Simulation summary

r²SCAN gives orthorhombic Mo$_{3}$W$_{5}$ (Pmm2) an E$_{form}$ of 0.10 eV per atom. HSE gives orthorhombic Ta$_{2}$Nb$_{2}$CN (Imm2) (remark: doubtful: it includes the strain energy of another functional's geometry) an E$_{form}$ of -0.70 eV per atom. BLYP gives In2AlGaB2N6 (P1) (at 3 GPa) a calculated lowest direct bandgap of 2.200 eV. HSE predicts that orthorhombic MgCd$_{3}$O$_{4}$ (Cmmm) has a calculated band-gap energy of 1.29 eV. rSCAN predicts that cubic GaAg$_{3}$ (Pm$\bar{3}$m) has a cell volume per atom of 16.9 Å³ per atom. r²SCAN gives tetragonal Ga$_{2}$AlP$_{2}$As (I$\bar{4}$m2) (-2.25% equibiaxial strain in (001)) a total energy per atom referenced to zero strain of 10.07 meV/atom and a mean in-plane normal stress in the tension-positive convention of -3.395 GPa. r2SCAN+rVV10 predicts that B19 TiAu (Pmma) (+1% equibiaxial strain in (001)) has a cell volume per atom of 16.8 Å³ per atom. When unstrained TiAu (Pm-3m) is measured, the volume is 17.23 Å³/atom (diffraction). GGA-PBEsol predicts that Sr2CaIn3Bi6 (C2/m) has a cell volume per atom of 29.4 Å³ per atom. HSE gives trigonal CrSe$_{2}$ (P$\bar{3}$m1) an average DOS within approximately ±0.2 eV of the Fermi level of 0.359 states/eV per atom, a near-E$_{F}$ spin polarization of 32.49 % and a highest spin moment of any atom of 2.993 Bohr magnetons. GW (G₀W₀@HSE06) predicts that trigonal BaH$_{2}$CdO$_{2}$Cl$_{2}$ (P3m1) has a calculated band-gap energy of 5.42 eV. WC predicts that cubic Mn$_{4}$Pt$_{4}$BiSb$_{3}$ (P$\bar{4}$3m) has a net magnetization of 1.34 μB/atom. r²SCAN predicts that tetragonal La$_{2}$AuCu (P4/mmm) has an E$_{form}$ of -0.48 eV per atom. HSE gives hexagonal Ca$_{3}$Ag (P$\bar{6}$m2) (at the lattice parameters of Ca$_{3}$Mg) an average DOS within approximately ±0.2 eV of the Fermi level of 0.760 states/eV per atom and an average band velocity magnitude at E$_{F}$ of 5.070 10⁵ m/s. r2SCAN+rVV10 gives Ga2Al2BAs5 (R3m) (+1.5% biaxial strain in the (10-10) plane, other dimensions held) a calculated lowest direct bandgap of 0.325 eV. HSE gives cubic HfCuZn$_{2}$ (F$\bar{4}$3m) (remark: without LO-TO splitting) a maximum zone-center phonon frequency (no LO-TO splitting) of 196 cm⁻¹. r²SCAN gives monoclinic K$_{2}$SrPb$_{2}$Se$_{4}$ (C2/m) a calculated density of 4.954 g/cm^3, an average nearest-neighbor distance of 2.927 Å, a cell parameter a of 18.36 Å, a b-axis length of 4.316 Å, a c-axis lattice parameter of 8.558 Å and an angle β between the conventional lattice vectors a and c of 117.7 degrees. PET-MAD-S 1.6+D3(BJ) (machine-learned potential) predicts that Na2AgCuTe2 (P-6m2) has a cell volume per atom of 24.3 Å³ per atom. SG4 gives rutile-type WO$_{2}$ an average DOS within approximately ±0.4 eV of the Fermi level of 0.271 states/eV per atom. PET-MAD-S 1.6 (machine-learned potential) predicts that tetragonal GePbS$_{4}$ (I$\bar{4}$) has a Voigt–Reuss–Hill shear modulus of 9.53 GPa, an E$_{VRH}$ of 24.19 GPa, a single-crystal elastic constant C11 of 28.87 GPa, a single-crystal elastic constant C12 of 3.73 GPa, a single-crystal elastic constant C13 of 19.03 GPa and a single-crystal elastic constant C33 of 32.80 GPa. MACE-MPA-0+D3(BJ) (machine-learned potential) gives Sr2Bi2O2S3 (C2/m) an E$_{form}$ of -1.73 eV per atom. LDA predicts that orthorhombic RbAuS$_{2}$ (Pmmm) (at the lattice parameters of KAuS$_{2}$) has a calculated lowest direct bandgap of 0.778 eV. r2SCAN+D3(BJ) predicts that trigonal Bi$_{4}$Sb$_{2}$Se$_{3}$ (P$\bar{3}$m1) has an electron effective mass m* of 0.09 m_e. PET-OMat-S (machine-learned potential) predicts that tetragonal RbZnP (P4/nmm) (remark: without LO-TO splitting) has a maximum zone-center phonon frequency (no LO-TO splitting) of 261 cm⁻¹. DSH predicts that zinc-blende GaAs (F-43m) has a calculated band-gap energy of 1.58 eV. In the lab, it shows a band gap of 1.42 eV (zincblende, 300 K, spectroscopic ellipsometry).